Computed values

We ran r²SCAN on LiYAuIn in F-43m and found that its mean atomic volume is 19.8 Å³ per atom.

We ran HSE on trigonal SrMg$_{2}$H$_{6}$ in P-31m (-0.75% biaxial strain parallel to (11-20)) and found that its mean atomic volume is 12.9 Å³ per atom.

We ran PET-OMat-S (machine-learned potential) on Na₂ZnSnSTe₃ in Cm and found that its mean atomic volume is 33.9 Å³ per atom.

When orthorhombic Ag$_{2}$GeTe$_{2}$S in Cmc2$_{1}$ is calculated with r2SCAN-L, the mean atomic volume is 28.3 Å³ per atom.

When Ge₅SSeTe₃ in Cm, No. 8 is calculated with r²SCAN, the mean atomic volume is 25.9 Å³ per atom.

When orthorhombic CuO$_{2}$ in Immm is calculated with HSE, the mean atomic volume is 10.3 Å³ per atom. In the lab, CuO2 (Fmmm) shows a volume of 18.93 Å³/atom (diffraction).

When rhombohedral CsRbK$_{2}$CdAs$_{2}$ in R3m is calculated with MACE-MPA-0 (machine-learned potential), the mean atomic volume is 43.6 Å³ per atom.

When Hg5Cu in P4/mmm is calculated with PET-MAD-S 1.6 (machine-learned potential), the mean atomic volume is 22.7 Å³ per atom.

When hexagonal NaAcTe$_{2}$ in P6$_{3}$/mmc is calculated with r²SCAN, the mean atomic volume is 38.4 Å³ per atom.

When ScPdNi4 in F-43m (-1.5% uniaxial strain along [110]) is calculated with HSE, the mean atomic volume is 12.6 Å³ per atom.

When trigonal Ga$_{2}$AlN$_{3}$ in P3m1 is calculated with PET-MAD-S 1.6 (machine-learned potential), the mean atomic volume is 11.1 Å³ per atom.

We ran GGA-PBEsol on ScRhH6 in R-3m and found that its mean atomic volume is 7.0 Å³ per atom.

We ran r²SCAN on rhombohedral Sn$_{2}$Si$_{3}$C$_{4}$Ge in R3m (under an applied pressure of 6 GPa) and found that its mean atomic volume is 13.9 Å³ per atom.

When tetragonal TaGa$_{2}$Al in I4/mmm is calculated with GGA-PBEsol, the mean atomic volume is 15.3 Å³ per atom.

We ran MS0 on rhombohedral NaOsF$_{6}$ in R-3 and found that its mean atomic volume is 13.2 Å³ per atom.

We ran EAM (force field) on cubic ZrTiMoPd in F-43m and found that its mean atomic volume is 18.1 Å³ per atom.

When monoclinic InGaScAsS$_{3}$ in Cm is calculated with r²SCAN, the mean atomic volume is 26.5 Å³ per atom.

We ran HSE on orthorhombic Zr$_{2}$TaRu$_{6}$Al$_{3}$ in Cmmm and found that its mean atomic volume is 14.9 Å³ per atom.

When monoclinic Nb$_{3}$W$_{2}$Mo in P2/m (uniaxially strained by +1.5% along [001]) is calculated with r²SCAN, the mean atomic volume is 16.8 Å³ per atom.

We ran AM05 on tetragonal NiAl$_{4}$Si in P4/mmm and found that its mean atomic volume is 16.2 Å³ per atom.

When Hg4Se3S in Amm2 (at 1 GPa) is calculated with Stillinger-Weber (force field), the mean atomic volume is 28.8 Å³ per atom.

When tetragonal LaCuAl$_{6}$ in P4/mmm is calculated with SG4, the mean atomic volume is 18.9 Å³ per atom.

We ran GGA-PBEsol on hexagonal Ti$_{4}$InO$_{2}$S in P-6m2 and found that its mean atomic volume is 13.0 Å³ per atom.

When triclinic SiGeO$_{4}$ in P1 (under an applied pressure of 4 GPa) is calculated with r²SCAN, the mean atomic volume is 11.8 Å³ per atom.

We ran r²SCAN on tetragonal Bi$_{2}$O$_{2}$Te in I4/mmm (+1.6% biaxial strain parallel to (001)) and found that its mean atomic volume is 20.7 Å³ per atom.

When Ag2HgSnS3Se in Cm (+2% uniaxial strain along [010]) is calculated with PET-MAD-S 1.6 (machine-learned potential), the mean atomic volume is 25.6 Å³ per atom.

When Ba2BiNbO6 in R-3 is calculated with GGA-PBEsol, the mean atomic volume is 15.5 Å³ per atom.

We ran r2SCAN+SOC on cubic Y$_{3}$GaN in Pm-3m (uniaxially strained by +0.8% along [001]) and found that its mean atomic volume is 21.4 Å³ per atom.

We ran GGA-PBEsol on CsLiTeCl6 in P312 (at 8 GPa) and found that its mean atomic volume is 23.8 Å³ per atom.

We ran AM05 on cubic YPt$_{2}$Sn in Fm-3m and found that its mean atomic volume is 18.9 Å³ per atom.

We ran GGA-PBEsol on triclinic Au$_{2}$In$_{2}$TeSe$_{3}$ in P1 and found that its mean atomic volume is 26.9 Å³ per atom.

When Ta3NbCo4Ge4 in P-43m (-0.5% uniaxial strain along [110]) is calculated with HSE, the mean atomic volume is 14.9 Å³ per atom.